{"formula": "Ca5Au4Tl", "sg": "P4/mmm", "xc": "r2SCAN", "volume per atom [Å³ per atom]": 24.6}
{"formula": "Mg2CdS2Te", "sg": "Cmc21", "xc": "r2SCAN", "E_form [eV atom⁻¹]": -1.21}
{"formula": "Sr2VNbO6", "sg": "C2/m", "case": "without spin polarization", "xc": "HSE06", "DOS within ~0.4 eV of EF [states/eV per atom]": 0.301}
{"formula": "PdCu3Au", "sg": "Cm", "case": "4 GPa", "xc": "r2SCAN", "maximum first-shell Au–neighbour separation r_max [Å]": 2.734, "relative volume change [%]": -2.319}
{"formula": "AlIn3Br12", "sg": "C2", "case": "(100) biaxial strain, ε = +1.6%", "xc": "r2SCAN+D3(BJ)", "volume per atom [Å³ per atom]": 31.1}
{"formula": "Mn2FeAl5", "sg": "Amm2", "xc": "SevenNet-l3i5 (machine-learned potential)", "remark": "without LO-TO splitting", "top zone-centre optical mode [cm^-1]": 403}
{"formula": "β-HgS", "case": "under uniaxial strain of -1.2% in the [111] direction", "xc": "r2SCAN", "calculated bandgap energy [eV]": 0.00, "lab value": "HgS (F-43m): optical gap = 0.54 eV (film, absorption edge from transmission and reflection)"}
{"formula": "Nb2Rh2InSb", "sg": "I-42d", "xc": "PBEsol", "bulk modulus K [GPa]": 171}
{"formula": "Sr4Mg4SnPb3", "sg": "Pm", "xc": "PET-OMAD-S (machine-learned potential)", "remark": "without LO-TO splitting", "top zone-centre optical mode [cm^-1]": 216}
{"formula": "Sr2PdH4", "sg": "I4/mmm", "xc": "LDA", "volume per atom [Å³ per atom]": 13.7}
{"formula": "MgCdS2", "sg": "P4/mmm", "case": "fixed MgCdSe2 cell", "xc": "HSE06", "calculated minimum vertical band gap [eV]": 1.957, "G_Hill [GPa]": 25.57, "E_VRH [GPa]": 63.82, "C11 [GPa]": 87.41, "C12 [GPa]": 5.68, "C13 [GPa]": 33.58}
{"formula": "LaFeSi", "sg": "P4/nmm", "xc": "HSE06", "DOS within ~0.2 eV of EF [states/eV per atom]": 0.760}
{"formula": "NaInBiH", "sg": "P63mc", "xc": "r2SCAN-L", "harmonic average of the effective mass of holes over crystal directions [m_e]": 0.077}
{"formula": "Ti2Ag", "sg": "Cmcm", "xc": "HISS", "DOS within ~0.4 eV of EF [states/eV per atom]": 0.559, "spin polarization near the Fermi level [%]": -22.78, "maximum local spin moment [μB]": 0.988}
{"formula": "ZrSPo", "sg": "Pnma", "case": "+1% uniaxial strain along [100]", "xc": "HSE06+D3(BJ)", "volume per atom [Å³ per atom]": 26.3}
{"formula": "VCu3", "sg": "Pmmn", "xc": "MS2", "remark": "doubtful: it includes the strain energy of another functional's geometry", "energy per atom referenced to the Fm-3m structure [meV atom⁻¹]": -3.16}
{"formula": "BaRhF6", "sg": "R-3m", "xc": "r2SCAN", "volume per atom [Å³ per atom]": 14.4}
{"formula": "Rh5Ni2", "sg": "I4/mmm", "case": "6 GPa", "xc": "PBEsol", "volume per atom [Å³ per atom]": 12.4}
{"formula": "Ti3CoPt2Si3", "sg": "P3m1", "case": "(0001) biaxial strain, ε = +2%", "xc": "PBEsol", "DOS within ~0.2 eV of EF [states/eV per atom]": 0.619, "E_strain [meV atom⁻¹]": 7.603, "⟨σ∥⟩ (tension positive) [GPa]": 3.884}
{"formula": "Ta3B2", "sg": "P4/mbm", "xc": "r2SCAN", "DOS within ~0.2 eV of EF [states/eV per atom]": 0.249, "G_Hill [GPa]": 200.6, "E_VRH [GPa]": 483.2, "C11 [GPa]": 566.5, "C12 [GPa]": 115.9, "C13 [GPa]": 149.0}
{"formula": "HfCoNiSi3", "sg": "R3m", "case": "+1.5% biaxial strain parallel to (0001), zero out-of-plane strain", "xc": "HSE06", "DOS within ~0.2 eV of EF [states/eV per atom]": 0.240}
{"formula": "KScC2O6", "sg": "R-3", "case": "fixed KTlC2O6 cell", "xc": "HSE06", "calculated minimum vertical band gap [eV]": 5.935, "median of the energy distribution of optical transitions [eV]": 12.61}
{"formula": "Sr2AlNbO6", "sg": "Fm-3m", "xc": "r2SCAN", "volume per atom [Å³ per atom]": 11.8}
{"formula": "Hf2TiCrN4", "sg": "Pmm2", "xc": "SevenNet-l3i5 (machine-learned potential)", "volume per atom [Å³ per atom]": 10.7}
{"formula": "Zr3TaIn2C2", "sg": "P3m1", "xc": "r2SCAN", "E_form [eV atom⁻¹]": -0.77}
{"formula": "ZrMo2SnSe8", "sg": "P2/m", "xc": "r2SCAN+rVV10", "minimum first-shell coordination distance d_min of Mo [Å]": 2.587, "maximum first-shell Mo–neighbour separation r_max [Å]": 2.596}
{"formula": "CsSr2BiO5", "sg": "Immm", "xc": "DD-RSH-CAM", "calculated bandgap energy [eV]": 4.19}
{"formula": "RaSnH6", "sg": "R-3", "xc": "HSE06", "C33 [GPa]": 107.2, "C44 [GPa]": 8.77, "Poisson's ratio (Hill)": 0.220, "speed of sound (longitudinal, polycrystalline) [km/s]": 3.010, "transverse sound velocity vt of the polycrystalline aggregate [km/s]": 1.804, "elastic-constant Debye temperature TD [K]": 249.2}
{"formula": "CTe2", "sg": "Pbcn", "xc": "LDA", "calculated bandgap energy [eV]": 0.47}
{"formula": "Y4Pt3Ga", "sg": "Pmm2", "case": "(001) biaxial strain, ε = -2%", "xc": "HSE06", "DOS within ~0.2 eV of EF [states/eV per atom]": 0.638, "E_strain [meV atom⁻¹]": 7.871, "⟨σ∥⟩ (tension positive) [GPa]": -2.703}
{"formula": "chalcopyrite MgSnSb2", "xc": "ωB97X", "calculated minimum vertical band gap [eV]": 4.730}
{"formula": "Al3B4P5As2", "sg": "Imm2", "case": "+1.5% biaxial strain parallel to (010), zero out-of-plane strain", "xc": "r2SCAN", "⟨dNN⟩ [Å]": 2.171, "minimum first-shell coordination distance d_min of Al [Å]": 2.312, "maximum first-shell Al–neighbour separation r_max [Å]": 2.405}